DFT results

When zinc-blende SiGe [F-43m] is calculated with DFT (PBE), the enthalpy of formation is 0.04 eV/atom.

We ran DFT (PBE) on Cs₃RbBr₂I₂ (101̄0) [R3̄m, rhombohedral] (slab thickness = 7.4 Å) and found that its conduction band minimum below the vacuum level is 1.85 eV.

We ran DFT-LDA on a two-dimensional crystal of Mo₃NbV₂S₁₂ (remark: doubtful: it includes the strain energy of another functional's geometry) and found that its enthalpy of formation is -1.03 eV/atom.

We ran RPBE on rhombohedral barium metatitanate and found that its cell volume per atom is 14.1 Å3/atom. Experiment gives it a volume of 12.84 Å³/atom (diffraction).

When O-site N in ferroelectric lithium metaniobate [R3c, rhombohedral] (1 in every 24 substituted) is calculated with r2SCAN meta-GGA, the a-axis length is 5.142 Å, the unit-cell edge length c is 13.91 Å, the ⟨d⟩ from the doped site to its 4 NNs is 2.134 Å and the relative change in mean atomic volume is 0.564 %.

We ran r2SCAN meta-GGA on a neutral W-on-Mo antisite defect in WMoB [P3m1, trigonal] (27-site supercell) and found that its density of electronic states g(E) within roughly 0.4 eV on either side of the Fermi level is 0.372 states/eV per atom.

When a two-dimensional crystal of V₂Cl₃Br₃ is calculated with SCAN, the maximum atom-resolved spin moment is 1.975 μB.

When Cs₄Pb₄Br₁₁Cl [Pm, monoclinic] is calculated with DFT (PBEsol), the cell volume per atom is 36.4 Å3/atom.

We ran revPBE on Ta₆SnPb [Pm3̄, cubic] (remark: doubtful) and found that its density of electronic states g(E) within roughly 0.4 eV on either side of the Fermi level is 0.889 states/eV per atom.

When Hf substituting for Zr in Ba2ZrTiO6 [Fm-3m] (1 in 4) is calculated with DFT (PBE) (remark: doubtful: it includes the strain energy of another functional's geometry), the ΔE_sub is -0.24 eV.

When Fe₂SbAsS₂ (010) [Pc, monoclinic] (slab thickness = 5.8 Å) is calculated with DFT (PBE) (remark: doubtful), the specific surface energy is 0.92 J m⁻².

When c-boron nitride (110) (slab thickness = 9.0 Å) is calculated with PBE0@PBE, the conduction band minimum below the vacuum level is 3.48 eV. As measured, BN (cubic, F-43m) has an electron affinity of -0.3 eV.

When B-site Ga (next to 1 N) in B₂NP [R3m, rhombohedral] (1 in every 26 substituted) is calculated with r2SCAN meta-GGA, the ΔE_sub is 4.49 eV.

When MgZnSe₂ [R3m, rhombohedral] is calculated with DFT (PBE), the lowest q = 0 optical phonon frequency ν_opt (minus sign if imaginary) is 53.81 cm-1.

When fluorite-type strontium dichloride (111) (slab thickness = 16.0 Å) is calculated with PBE+D4, the calculated VBM–CBM gap is 5.27 eV. Experimentally, bulk SrCl2 (Fm-3m) has a band gap of 7.5 eV (Cl K and L2).

We ran r2SCAN+rVV10 on a two-dimensional crystal of carbon [Fmmm, orthorhombic] (2-layer stack) and found that its mean nearest-neighbor separation is 1.419 Å, its vertical distance between the top and bottom atoms is 3.381 Å and its mean layer spacing is 3.381 Å.

We ran DFT (PBE) on Ge-site In in WGeSi [I4mm, tetragonal] (1 in every 9 substituted) and found that its density of electronic states g(E) within roughly 0.4 eV on either side of the Fermi level is 0.215 states/eV per atom.

We ran DFT (PBE) on NaSn₂As₂ (112̄0) [R3̄m, rhombohedral] (slab thickness = 4.1 Å) and found that its specific surface energy is 0.46 J m⁻².

When a two-dimensional crystal of TaReS₄ [Pm, monoclinic] (3-layer stack) is calculated with DFT-LDA (remark: doubtful), the conduction band minimum below the vacuum level is 4.55 eV.

When W₂MoSi₆ (001) [C222, orthorhombic] (slab thickness = 19.8 Å) is calculated with PET-OMAD-S (machine-learned potential), the specific surface energy is 1.89 J m⁻².

We ran DFT (PBEsol) on InGaPSb (112̄0) [P3m1, trigonal] (slab thickness = 6.3 Å) and found that its ionisation energy is 5.10 eV.

We ran r2SCAN meta-GGA on a neutral Si-site vacancy (next to 6 Hf and 2 Si) in ZrSi2-type hafnium disilicide (30-site supercell) and found that its average nearest-neighbor outward relaxation at the defect site is -0.053 Å and its maximum host-atom displacement Δr_max is 0.307 Å.

When Ga-site Al (4-fold site) in InGaO₃ [P1, triclinic] (1 in every 6 substituted) is calculated with HSE06@PBE, the calculated largest spacing between adjacent energy levels near the Fermi level is 2.643 eV and the calculated gap between the highest occupied and lowest unoccupied levels is 2.643 eV. Measurements on undoped InGaO3 (β-Ga2O3 type, C2/m) find a band gap of 3.3 eV (approximate).

We ran r2SCAN meta-GGA on Cd substituting for Ga in In2GaP3 [I-4m2] (under -1% of biaxial strain in the (001) plane (on the ordered crystal's own axes), 1 in 5) (remark: doubtful: it includes the strain energy of another functional's geometry) and found that its ΔE_sub is 1.41 eV.

We ran DFT (PBEsol) on a sheet of Sn2ZrPtS4Se4 (remark: doubtful: the cell and its end members may not have kept one structure) and found that its ΔE_mix vs. isostructural 2D SnPtS₂Se₂ and 2D SnZrS₂Se₂ is 34.49 meV/atom.

We ran r2SCAN meta-GGA on the (001) surface of TiGeSi [C2/c] (10.9 Å film) and found that its work function Φ is 3.98 eV.

We ran PBE+D3 on S-site Bi in In₄TeSe₂S [P3m1, trigonal] (1 in every 4 substituted) (remark: doubtful) and found that its M_tot per cell is 0.010 μB and its maximum atom-resolved spin moment is 0.002 μB.

We ran WC on CoNiSi₄ (001) [C2/m, monoclinic] (slab thickness = 6.4 Å) and found that its work function Φ is 4.82 eV.

When Ag₂CuAl₂ (010) [Immm, orthorhombic] (slab thickness = 3.9 Å) is calculated with r2SCAN meta-GGA, the calculated VBM–CBM gap is 0.00 eV.

When CdZnGeO₄ [Pmma, orthorhombic] is calculated with MACE-MPA-0+D3(BJ) (machine-learned potential), the ΘD (elastic) is 433.2 K.

We ran DFT-LDA on a sheet of MoSeTe [Pmn21] (1 layer) and found that its density of electronic states g(E) within roughly 0.2 eV on either side of the Fermi level is 0.237 states/eV per atom.

We ran r2SCAN meta-GGA on a neutral Al-site vacancy (next to 8 Al and 4 Cu) in CuAl₄ [Immm, orthorhombic] (Al-rich limit, 35-atom supercell) (remark: doubtful: it includes the strain energy of another functional's geometry) and found that its formation energy E_f is 0.54 eV.